Simulation summary

crystal	symmetry	method	average volume per atom [Å³ per atom]	experiment
rhombohedral ordered HfS₁.₇₅Se₀.₂₅	R3m, rhombohedral	PET-OMAD-S (machine-learned potential)	22	-
Al	-	DFT-LDA	16	volume 16.60 Å³/atom (diffraction)